First-principles data

crystal  symmetry  system  theory  result  experiment
CuGeAsTe  Pca2_1  -  DFT-HSE06  calculated least direct gap 0.39 eV; density 5.75 g/cm³; energy above competing phases 12 meV/atom  -
Pd6CuTe  C2/m  -  DFT-r2SCAN  formation energy -0.16 eV per atom  -
magnesiochromite (MgCr2O4)  -  -  r2SCAN+U  Debye mean of the sound speeds 4.65 km/s; highest sound speed in any direction 8.50 km/s; lowest sound speed in any direction 3.48 km/s; acoustic impedance of a polycrystal 35.7 MRayl; least lattice thermal conductivity at 300 K by Cahill's model 1.43 W/(m K)  -
ZnAl2O4 spinel  -  -  r2SCANh  volume 9.3 Å³ per atom  volume 9.44 Å³/atom (diffraction)
In2Te5(I)  -  -  r2SCAN+rVV10  bulk modulus 19 GPa  -
SiAs4Se8  C222  -  DFT-HSE06  calculated band gap 2.29 eV  -
Hg4TeSe2S  I-42m  -  r2SCAN+rVV10  net magnetic moment 0.00 μB per atom  -
YCu4Zn4Ga4  I4/mmm  -  DFT-r2SCAN  formation energy -0.29 eV per atom  -
Ti2NbAl5  P4/mmm  -  DFT-r2SCAN  bulk modulus 127 GPa  -
YScO2(O2)  Cm  (201) facet  DFT-r2SCAN  surface energy 1.04 J/m²  -
Ti3Zn2O  P4_132  -  DFT-r2SCAN  bulk modulus 150 GPa  -
Be2Ge2AsP3  C2  -  DFT-r2SCAN  bulk modulus 87 GPa  -
Sr4Cu2O7  P2_1/c  -  AMSET without the carriers' screening of phonons (r2SCAN's bands fitted to HSE06's, with spin-orbit coupling)  mobility of holes at 600 K by AMSET 1 cm²/(V s); peak power factor with holes at 600 K by AMSET 1.6 μW/(cm K²); Seebeck coefficient with 10¹⁹ holes per cm³ at 600 K by AMSET 501 μV/K; peak figure of merit with holes at 600 K for an assumed lattice 0.09; mobility of holes at 600 K by AMSET along the second-best axis 1 cm²/(V s); rate at which polar phonons scatter holes in the pure crystal at 600 K 355.5 per ps  -
CaAlSiO4F  C2/c  -  DFT-HSE06  lattice thermal conductivity in its best direction at 300 K by the Boltzmann equation in HSE06 8.99 W/(m K)  -
β-Pt2Si  -  -  DFT-r2SCAN  volume 14.6 Å³ per atom  Pt2Si (I4/mmm): volume 15.49 Å³/atom (diffraction)
MgIrIn5  P4/mmm  (112) facet  DFT-r2SCAN  work function 4.06 eV  -
Ti4MoC4N  R-3m  -  DFT-r2SCAN  bulk modulus 289 GPa  -
Lu3Mn3Ga2Si  P-62m  -  DFT-r2SCAN  bulk modulus 82 GPa  -
CoTi2O2(PO4)2  P2_1/c  -  Boltzmann equation in r2SCAN+U  share of the lattice thermal conductivity that is tunnelling between modes at 300 K by the Boltzmann equation in r2SCAN+U 13.00 %; mean width of the phonons, as a share of their frequency, at 300 K by the Boltzmann equation in r2SCAN+U 1.80 %  -
Na2Y2O(BO3)2  P2_1/c  -  DFT-r2SCAN  free path beyond which half of the heat is carried at 300 K by the Boltzmann equation in r2SCAN 9.5 nm; mean lattice thermal conductivity with one isotope of each element at 300 K by the Boltzmann equation in r2SCAN 1.41 W/(m K); share of the heat-carrying phonons' scattering that is by four-phonon collisions at 300 K by the Boltzmann equation in r2SCAN 21.0 %  -
MgMnTe2  P-4m2  -  DFT-r2SCAN  largest longitudinal piezoelectric strain coefficient 2.5 pC/N; largest longitudinal piezoelectric stress coefficient 0.09 C/m²; largest transverse coefficient e31,f of a clamped film 0.09 C/m²; hydrostatic piezoelectric coefficient 0.0 pC/N; largest piezoelectric shear coefficient 4.9 pC/N  -
SrIn  Fdd2  -  DFT-r2SCAN  density 4.89 g/cm³; energy above competing phases -29 meV/atom; cohesive energy 2.66 eV/atom; states at Fermi level 0.16 per eV per atom  -
PbIr2O6  P-31m  -  DFT-r2SCAN  bulk modulus 95 GPa  -
CdAl4Sb4S  R3m  -  DFT-r2SCAN  net magnetic moment 0.00 μB per atom  -